compound & space group & system & expt. & method & remark & result \\
\hline
La2Fe2O3S2 & I4/mmm & -1.2% uniaxial strain along [110] & unstrained La2Fe2O3S2 (anti-Sr2MnO2Mn2Sb2 type, tetragonal, I4/mmm): ordered moment = 3.3 μB (for Fe, 1.8 K, neutron powder diffraction) & r2SCAN & - & spin polarisation near the Fermi level -99.74 %; largest spin moment on one atom 3.542 μB; energy relative to the unstrained cell 1.254 meV/atom; uniaxial stress, positive in tension -2.018 GPa \\
KCeRu2O6 & P4/mmm & - & - & LAK & - & spin polarisation near the Fermi level 35.49 % \\
Fe6IrAl & R-3m & - & - & r2SCAN & - & spin polarisation near the Fermi level -32.45 %; shear modulus (Hill average) 73.95 GPa; Young's modulus (Hill average) 194.6 GPa; elastic constant C11 322.2 GPa; elastic constant C12 130.8 GPa; elastic constant C13 85.30 GPa \\
WCo4Al5 & P4/mmm & - & - & r2SCAN & - & spin polarisation near the Fermi level 30.85 %; shear modulus (Hill average) 113.0 GPa; Young's modulus (Hill average) 283.4 GPa; elastic constant C11 347.1 GPa; elastic constant C12 97.55 GPa; elastic constant C13 146.4 GPa \\
Zn3CuO4 & P-43m & - & - & PBEsol & - & spin polarisation near the Fermi level -87.69 %; shear modulus (Hill average) 23.32 GPa; Young's modulus (Hill average) 66.38 GPa; elastic constant C11 153.9 GPa; elastic constant C12 139.6 GPa; elastic constant C44 48.48 GPa \\
Ti2WPt3 & P3m1 & at 12 GPa & - & r2SCAN & - & spin polarisation near the Fermi level 14.15 %; largest spin moment on one atom 0.634 μB \\
BaSrFe2O6 & P4/mmm & +6.75% shear strain between [001] and [100] & - & OFR2 & doubtful & spin polarisation near the Fermi level -20.03 % \\
Mn6NiBi2 & P-62m & -3% biaxial strain in the (10-10) plane & - & PBEsol & doubtful & spin polarisation near the Fermi level 20.85 % \\
Co2RuSi2 & R3m & - & - & PBEsol & - & spin polarisation near the Fermi level -27.24 %; largest spin moment on one atom 0.543 μB \\
TiVCr2N4 & Pm & - & - & r2SCAN & - & spin polarisation near the Fermi level 45.81 %; largest spin moment on one atom 2.799 μB \\
CaCuF6 & R-3 & - & - & r2SCAN & - & spin polarisation near the Fermi level 100 %; largest spin moment on one atom 0.629 μB \\
Ni2MoTe6 & C2/m & - & - & rVV10 & not the ground state & spin polarisation near the Fermi level -9.82 % \\
MnFe6Ge & P-6m2 & [11-20] axis strained uniaxially by +3.6% & - & PBEsol & doubtful & spin polarisation near the Fermi level 10.38 %; largest spin moment on one atom 2.583 μB; energy relative to the unstrained cell 8.972 meV/atom; uniaxial stress, positive in tension 6.748 GPa \\
Fe6In2SnPb3 & Imm2 & at 3 GPa & - & PBEsol & not the ground state & spin polarisation near the Fermi level -37.50 %; largest spin moment on one atom 1.924 μB \\
Ni2Cu3 & Immm & - & - & PBEsol & doubtful & spin polarisation near the Fermi level -12.23 % \\
NbMoTi2O8 & C222 & -1.5% biaxial strain in the (001) plane & - & r2SCAN & - & spin polarisation near the Fermi level 77.21 %; largest spin moment on one atom 2.170 μB; energy relative to the unstrained cell 3.188 meV/atom; mean in-plane stress, positive in tension -2.539 GPa \\